Calculated properties

Task: estimate the GGA-PBEsol result for the cesium rubidium copper antimonide Cs₃Rb₂CuSb₂ (#166) ([0001], [11-20] shear strain component = +4.5%).
Answer: static permittivity 14.9

Task: estimate the r²SCAN result for the sodium lithium strontium oxide Na₃LiSr₂O₄ (#8).
Answer: lattice constant a 14.04 Å, lattice constant b 3.654 Å, lattice constant c 6.346 Å, density 3.599 g/cm³, mean distance to the nearest neighbour 2.255 Å and β of the conventional cell 116.7 °

Q: What does HSE give for Ba2NiSbO6 (Fm-3m)?
A: The computed band gap is 0.00 eV.

Task: estimate the MS-PBEl result for intermetallic Fe₂Ni₃Au (#123) (lattice fixed to that of Fe₂Ni₃Cu).
Answer: net moment 1.21 μB/atom

Task: estimate the HSE result for NaSbTi₂O₆ (#12).
Answer: energy of formation -2.42 eV/atom

Task: estimate the GGA-PBEsol result for ZrAu5P (P4/mmm).
Answer: density of states within about 0.2 eV of the Fermi level 0.578 states/eV per atom

Task: estimate the r²SCAN result for the lanthanum indium bismuth telluride LaIn₂BiTe₄ (#10) (+2.4% equibiaxial strain in (001)).
Answer: lattice constant a 8.164 Å, lattice constant b 4.701 Å, lattice constant c 8.090 Å, density 6.174 g/cm³, mean distance to the nearest neighbour 3.269 Å and shortest distance from Te to its first shell of neighbours 3.220 Å

Q: What does GGA-PBEsol give for Sr2Au4ZnAgAl4 (C2/m) (at 2 GPa)?
A: The lowest optical phonon at the zone centre (negative if imaginary) is 43.54 cm⁻¹.

Task: estimate the PBEsol+DMFT result for PtNi5 (P-6m2) (+0.75% biaxial strain in the (0001) plane).
Answer: largest lasting moment of a d shell in the paramagnet 0.436 μB, largest instantaneous moment of a d shell 1.051 μB and mass enhancement of the quasiparticles 2.467

Q: What does PET-MAD-S 1.6 (machine-learned potential) give for Mo2RhCo (Pmmm) (+2.4% uniaxial strain along [001])?
A: The volume is 13.8 Å³/atom.

Task: estimate the GGA-PBEsol result for polar orthorhombic ZrO₂ (remark: doubtful: two programs disagree under PBEsol).
Answer: volume 11.2 Å³/atom
In the lab, it shows a volume of 11.28 Å³/atom (diffraction).

Task: estimate the PET-MAD-S 1.6 (machine-learned potential) result for ScIn4N5 (I4/m).
Answer: shear modulus (Hill average) 106.7 GPa, Young's modulus (Hill average) 266.9 GPa, elastic constant C11 301.4 GPa, elastic constant C12 110.9 GPa, elastic constant C13 124.2 GPa and elastic constant C33 284.3 GPa

Task: estimate the SevenNet-0 (machine-learned potential) result for HgCd₄Se₂Te₃ (#160).
Answer: shear modulus (Hill average) 9.87 GPa, Young's modulus (Hill average) 27.16 GPa, elastic constant C11 50.42 GPa, elastic constant C12 29.15 GPa, elastic constant C13 27.65 GPa and elastic constant C33 57.28 GPa

Q: What does r²SCAN+rVV10 give for the scandium cobalt nickel boride ScCoNiB₂ (#119)?
A: The resistivity times mean free path, ρλ (along c) is 6.820 10⁻¹⁶ Ω m².

Task: estimate the vdW-DF-cx result for Sr2RhGa (R3m) (remark: doubtful).
Answer: mean Fermi velocity 4.151 10⁵ m/s

Task: estimate the r²SCAN result for Ti2NbV2Fe (C2/m).
Answer: shortest distance from Ti to its first shell of neighbours 2.842 Å and longest distance from Ti to its first shell of neighbours 3.151 Å

Task: estimate the MACE-MPA-0 (machine-learned potential) result for the vanadium sulfide VS₂ (#205).
Answer: lowest optical phonon at the zone centre (negative if imaginary) 117.2 cm⁻¹

Task: estimate the SCAN result for WMoSiGe₃ (#38).
Answer: computed band gap 0.00 eV

Q: What does HSE give for the lithium strontium rhodium fluoride LiSrRhF₆ (#149)?
A: The computed smallest direct gap is 4.745 eV.

Task: estimate the rVV10 result for β-GaS (P63/mmc) (+3.6% shear strain between [1-100] and [0001]).
Answer: lowest optical phonon at the zone centre (negative if imaginary) 19.88 cm⁻¹

Task: estimate the PET-OMAD-S (machine-learned potential) result for Al8P5Sb3 (Pm).
Answer: shear modulus (Hill average) 32.48 GPa, Young's modulus (Hill average) 84.10 GPa, Poisson's ratio (Hill average) 0.295, Vickers hardness (empirical estimate) 4.904 GPa, longitudinal speed of sound in a polycrystal 5.832 km/s and transverse speed of sound in a polycrystal 3.147 km/s

Task: estimate the PET-OMat-S (machine-learned potential) result for intermetallic HfTa₂ (#191).
Answer: volume 19.9 Å³/atom

Task: estimate the vdW-DF-C09 result for Zr4IrGa (I422).
Answer: density of states within about 0.2 eV of the Fermi level 0.914 states/eV per atom

Task: estimate the PET-OMat-S (machine-learned potential) result for intermetallic La₂Cu₂In (#71).
Answer: bulk modulus 53 GPa

Task: estimate the HSE result for Sc₄GaC₂Sb (#187) (lattice fixed to that of Sc₄SnC₂Sb).
Answer: density of states within about 0.2 eV of the Fermi level 0.197 states/eV per atom

Q: What does GGA-PBEsol give for InMoO₄F (#12) (uniaxial strain ε = -3% along [001])?
A: The volume is 17.2 Å³/atom.

Task: estimate the r²SCAN result for CrAl2Ga2 (Fmmm).
Answer: density 4.580 g/cm³, mean distance to the nearest neighbour 2.434 Å, lattice constant a 5.650 Å, lattice constant b 7.885 Å, lattice constant c 7.989 Å and mean distance from Ga to its 2 nearest neighbours 2.425 Å

Q: What does OFR2 give for the cobalt oxide CoO (#36) (remark: doubtful: the gap is so narrow that the bands may be crossed or inverted)?
A: The computed band gap is 0.13 eV.

Q: What does GGA-PBEsol give for Sc₄PAsBi₂ (#10) (at p = 0.5 GPa)?
A: The lowest optical phonon at the zone centre (negative if imaginary) is 64.79 cm⁻¹.

Task: estimate the r²SCAN result for double perovskite CaHe₂ZrF₆.
Answer: volume 15.6 Å³/atom

Task: estimate the GGA-PBEsol result for the vanadium molybdenum silicide V₃MoSi₂ (#65).
Answer: elastic Debye temperature 480.9 K

Q: What does HSE give for LiAg3I4 (I-42m)?
A: The computed smallest direct gap is 3.087 eV.